Computed values

Rb2Cd3Cl8 (C2/m)
functional: r2SCAN+rVV10
volume: 30.1 Å^3/atom

orthorhombic CaPtAg (Cmcm, No. 63)
functional: DFT (r2SCAN)
volume: 20.8 Å^3/atom

orthorhombic CrSn2 (Fddd, No. 70)
functional: DFT (r2SCAN)
volume: 21.6 Å^3/atom
experiment: volume = 19.68 Å³/atom (diffraction)

monoclinic Sr4IrPd (C2/c, No. 15)
functional: DFT (r2SCAN)
volume: 32.8 Å^3/atom

orthorhombic CsTlPuO4 (Imma, No. 74)
functional: r2SCAN+U
volume: 21.5 Å^3/atom

monoclinic Hf3ZnAl3 (C2/m, No. 12)
functional: DFT (r2SCAN)
volume: 18.1 Å^3/atom

(NH4)2HPO4 (P21/c)
functional: r2SCAN+rVV10
volume: 8.1 Å^3/atom
experiment: volume = 8.52 Å³/atom (diffraction)

tetragonal VNi12Cu3 (P4/mmm, No. 123)
functional: DFT (r2SCAN)
volume: 10.7 Å^3/atom

monoclinic Li3PmY2S6 (C2/m, No. 12)
functional: DFT (r2SCAN)
volume: 20.9 Å^3/atom

TaVPt2 (P4/mmm)
functional: DFT (r2SCAN)
volume: 15.2 Å^3/atom

orthorhombic Hg2V2O7 (Pnma, No. 62)
functional: DFT (r2SCAN)
volume: 12.8 Å^3/atom
experiment: volume = 12.73 Å³/atom (diffraction)

orthorhombic Sc11Fe4Ga9 (Cmmm, No. 65)
functional: DFT (r2SCAN)
volume: 17.6 Å^3/atom

orthorhombic Co2Ni3As2 (Ibam, No. 72)
functional: DFT (r2SCAN)
volume: 11.6 Å^3/atom

BaLaMg10 (Pmmm)
functional: DFT (r2SCAN)
volume: 27.7 Å^3/atom

monoclinic KNpVO6 (C2, No. 5)
functional: DFT (r2SCAN)
volume: 17.4 Å^3/atom

BaSrIn2Sn2 (P63/mmc)
functional: DFT (r2SCAN)
volume: 33.5 Å^3/atom

orthorhombic YSc2Ni (Cmcm, No. 63)
functional: DFT (r2SCAN)
volume: 22.7 Å^3/atom

tetragonal TaRhAu2 (I-4m2, No. 119)
functional: DFT (r2SCAN)
volume: 16.1 Å^3/atom

MgIn2SnO6 (R3)
functional: DFT (r2SCAN)
volume: 12.0 Å^3/atom

tetragonal RhPt9Cu2 (P4/mmm, No. 123)
functional: DFT (r2SCAN)
volume: 14.6 Å^3/atom

CoPd6Cu3 (P21/m)
functional: DFT (r2SCAN)
volume: 13.7 Å^3/atom

orthorhombic KCuPuS3 (Cmcm, No. 63)
functional: DFT (r2SCAN)
volume: 23.8 Å^3/atom

tetragonal Ba2AuZn3Sn4 (P-4m2, No. 115)
functional: DFT (r2SCAN)
volume: 25.8 Å^3/atom

PbPdBr6 (C2/c)
functional: r2SCAN+rVV10
volume: 29.2 Å^3/atom